{"compound": "CoAu2Ag", "space_group": "I4/mmm, #139", "method": "PBE", "volume [Å³/atom]": 16.5}
{"compound": "PbSrIr2O6", "space_group": "P-6m2, #187", "method": "LAK", "volume [Å³/atom]": 14.0}
{"compound": "tetragonal SrTiO3", "space_group": "I4/mcm", "system": "-0.75% biaxial strain in the (001) plane", "method": "PET-OMat-S (machine-learned potential)", "volume [Å³/atom]": 12.1, "expt.": "unstrained SrTiO3 (I4/mcm): volume = 11.84 Å³/atom (diffraction)"}
{"compound": "YSc6InN8", "space_group": "C2/m, #12", "system": "+3% (001) biaxial strain", "method": "PET-OMAD-S (machine-learned potential)", "volume [Å³/atom]": 12.3}
{"compound": "alpha-Ta", "system": "under 12 GPa pressure", "method": "r2SCAN", "volume [Å³/atom]": 17.2, "expt.": "Ta (Im-3m) at ambient pressure: volume = 18.01 Å³/atom (diffraction)"}
{"compound": "InGaAl2O6", "space_group": "Cm", "system": "-3% uniaxial strain along [100]", "method": "MACE-MPA-0 (machine-learned potential)", "volume [Å³/atom]": 11.0}
{"compound": "MnFePd2", "space_group": "P4/mmm, #123", "method": "PET-OMat-S (machine-learned potential)", "remark": "not the ground state", "volume [Å³/atom]": 14.4}
{"compound": "KCu2CoF7", "space_group": "C2/c, #15", "method": "PBE+U", "volume [Å³/atom]": 14.2}
{"compound": "Mg3ZnO4", "space_group": "Cmmm", "system": "-1% biaxial strain in the (001) plane", "method": "rigid-ion Morse (force field)", "volume [Å³/atom]": 9.3}
{"compound": "alpha-Sn", "space_group": "Fd-3m", "method": "GFN1-xTB (tight binding)", "volume [Å³/atom]": 34.4, "expt.": "volume = 34.19 Å³/atom (diffraction)"}
{"compound": "galena (PbS)", "system": "-1.5% uniaxial deformation along [001]", "method": "LDA", "volume [Å³/atom]": 24.7, "expt.": "unstrained PbS (Fm-3m): volume = 25.91 Å³/atom (150 K, diffraction)"}
{"compound": "CoPd", "space_group": "Cmmm, #65", "system": "-2% uniaxial deformation along [001]", "method": "PBEsol", "volume [Å³/atom]": 12.6}
{"compound": "YSi2", "space_group": "P6/mmm", "method": "PBEsol", "volume [Å³/atom]": 18.6, "expt.": "volume = 17.71 Å³/atom (diffraction)"}
{"compound": "In3GaTe2Se2", "space_group": "P3m1", "method": "r²SCAN+D3(BJ)", "volume [Å³/atom]": 31.4}
{"compound": "MoP", "space_group": "P63/mmc", "system": "started as NiAs type", "method": "WC", "volume [Å³/atom]": 14.3, "expt.": "MoP (P-6m2): volume = 14.35 Å³/atom (diffraction)"}
{"compound": "TiMo3Se4Te4", "space_group": "Pm, #6", "method": "rev-vdW-DF2", "volume [Å³/atom]": 23.4}
{"compound": "LiMg2", "space_group": "P-3m1, #164", "method": "MEAM (force field)", "volume [Å³/atom]": 22.3}
{"compound": "Sr2ZrMoO6", "space_group": "P4/mmm, #123", "method": "MACE-MPA-0 (machine-learned potential)", "volume [Å³/atom]": 14.2}
{"compound": "NbSiC2", "space_group": "P63mc", "system": "-2.4% uniaxial strain along [11-20]", "method": "PET-OMat-S (machine-learned potential)", "volume [Å³/atom]": 12.3}
{"compound": "Mg2CdZn5Se8", "space_group": "R3m", "system": "-2% biaxial strain in the (0001) plane", "method": "PBE", "volume [Å³/atom]": 24.5}
{"compound": "CdGePBi", "space_group": "R3m", "method": "SevenNet-l3i5 (machine-learned potential)", "volume [Å³/atom]": 26.3}
{"compound": "Mg4Zn3O7", "space_group": "R-3m", "system": "+2.4% biaxial strain in the (0001) plane", "method": "rigid-ion Morse (force field)", "volume [Å³/atom]": 9.6}
{"compound": "In2GaAlO6", "space_group": "P-6m2", "system": "+2% uniaxial strain along [0001]", "method": "MACE-MPA-0 (machine-learned potential)", "volume [Å³/atom]": 11.7}
{"compound": "AgNbO3", "space_group": "R-3", "method": "PBE", "volume [Å³/atom]": 14.1, "expt.": "AgNbO3 (Pbcm): volume = 12.15 Å³/atom (292 K, diffraction)"}